[HISS] DyNi2Pb (space group Fm-3m): calculated band gap = 0.00 eV
[MS2] La2Si2O7 (space group C2/m): calculated band gap = 4.94 eV
[PBEsol] In2LaPt (space group Cmcm): calculated band gap = 0.00 eV
[r2SCAN] SrMg2Hg2 (space group I4/mmm), +0.8% biaxial strain in the (100) plane: calculated band gap = 0.00 eV
[HSE06+D3] alpha-CF4, external pressure of 2 GPa: calculated band gap = 12.30 eV
[PBEsol+SOC] Pt2CoAl2 (space group I4/mmm): calculated band gap = 0.00 eV
[LDA] Li7NbO6 (space group R3), -1% biaxial strain parallel to (11-20): calculated band gap = 3.77 eV
[evGW@r2SCAN] C8H6F3NO (space group P-1), external pressure of 1.5 GPa: calculated band gap = 6.48 eV
[r2SCAN] MnAu9Co2 (space group P4/mmm): calculated band gap = 0.00 eV
[HSE06+D3] COSe (space group R3m): calculated band gap = 5.30 eV
[DD-RSH-CAM] W2MoSe6 (space group P-6m2), external pressure of 2 GPa: calculated band gap = 1.34 eV
[HSE06] Rb4KI5 (space group Immm): calculated band gap = 4.93 eV
[SCAN] pyrite-type PdSe2, external pressure of 4 GPa: calculated band gap = 0.00 eV; vs measured: PdSe2 (Pbca) at ambient pressure: band gap = 0.4 eV (powder, resistivity)
[PBEsol+DMFT] Ni5SnP (space group P4/mmm): calculated band gap = 0.00 eV
[BEEF-vdW] Sc2Pd4ZnIn (space group C2/m), R-3m order: calculated band gap = 0.00 eV
[HSE06] Sr2ZnF6 (space group I4/mmm): calculated band gap = 6.61 eV